{"compound": "Ti-Co-Al compound Ti₆Co₃Al₇", "space_group": "Pmm2", "system": "external pressure of 15 GPa", "method": "DFT (PBE)", "length of lattice vector a [Å]": 3.675, "b-axis length [Å]": 3.860, "lattice parameter c [Å]": 15.08, "theoretical density [g cm⁻³]": 5.069, "avg. NN distance rNN [Å]": 2.580, "d_min(Al–first shell) [Å]": 2.504}
{"compound": "cobalt nickel silicide (CoNiSi₄)", "space_group": "P4/mmm", "method": "DFT (LDA)", "remark": "without LO-TO splitting", "highest optical phonon frequency at Γ [1/cm]": 442}
{"compound": "germanium monoxide", "space_group": "Cmc2₁", "method": "DFT (LDA)", "directionally averaged hole effective mass (harmonic mean) [m_0]": 1.140}
{"compound": "nickel cobalt boride (NiCo₂B)", "space_group": "Pnma", "system": "+2.25% (001) biaxial strain", "method": "DFT (PBEsol)", "density of electronic states g(E) within roughly 0.4 eV on either side of the Fermi level [states/eV per atom]": 1.025, "degree of spin polarisation around EF [%]": -53.38, "largest local magnetic moment (spin contribution) [μ_B]": 1.158, "strain-induced change in total energy [meV atom⁻¹]": 9.482, "mean biaxial stress (tension positive) [GPa]": 7.385}
{"compound": "platinum", "method": "vdW-DF-C09", "mean atomic volume [Å3/atom]": 15.1, "expt.": "volume 15.09 Å³/atom (diffraction)"}
{"compound": "ScTaPd6", "space_group": "P4/mmm", "system": "-1.5% uniaxial strain along [110]", "method": "DFT (PBEsol)", "remark": "doubtful", "density of electronic states g(E) within roughly 0.2 eV on either side of the Fermi level [states/eV per atom]": 0.227}
{"compound": "hcp cobalt", "space_group": "P6₃/mmc", "system": "-0.8% (0001) biaxial strain", "method": "PW91", "net magnetization [μB per atom]": 1.54, "expt.": "unstrained Co (P63/mmc): saturation moment per atom 1.7 μB (bulk)"}
{"compound": "Ga₂AlSbAs₂", "space_group": "Cm", "method": "DFT (LDA)", "calculated band gap [eV]": 0.61}
{"compound": "HfTe2", "space_group": "Pa-3", "method": "DFT (r2SCAN)", "mean atomic volume [Å3/atom]": 29.8}
{"compound": "barium aluminum tin oxide (BaAl₂SnO₆)", "space_group": "I4̄2m", "system": "lattice parameters set to SrAl₂SnO₆ values", "method": "PBE0@PBE", "calculated band gap [eV]": 3.24}
{"compound": "strontium cobalt iron fluoride (Sr₂CoFeF₉)", "space_group": "P2₁", "method": "DFT (r2SCAN)", "net magnetization [μB per atom]": 0.15}
{"compound": "In₂Ga₂SSe₃", "space_group": "P3m1", "system": "-3% (0001) biaxial strain, out-of-plane dimension fixed", "method": "vdW-DF", "me* [m_0]": 0.13}
{"compound": "scandium niobium arsenide (ScNbAs₂)", "space_group": "P6̄m2", "system": "external pressure of 7.5 GPa", "method": "PET-OMat-S (machine-learned potential)", "mean atomic volume [Å3/atom]": 18.2}
{"compound": "PdNiIn3", "space_group": "P3m1", "system": "+0.75% uniaxial strain along [0001]", "method": "DFT (PBEsol)", "mean ε_trans [%]": -0.203}
{"compound": "Ag-Cu-Sn compound AgCu₂Sn", "space_group": "Fm3̄m", "system": "+4.5% (111) biaxial strain, out-of-plane dimension fixed", "method": "DFT (PBE)", "avg. NN distance rNN [Å]": 2.758, "d_min(Sn–first shell) [Å]": 2.751, "largest Sn–ligand distance in the first coordination shell [Å]": 2.879}
{"compound": "lithium hexafluoromanganate(IV)", "space_group": "P3̄m1", "system": "+2% (0001) biaxial strain", "method": "DFT (PBEsol)", "mean atomic volume [Å3/atom]": 10.4, "expt.": "unstrained Li2MnF6 (P-3m1): volume 10.44 Å³/atom (diffraction)"}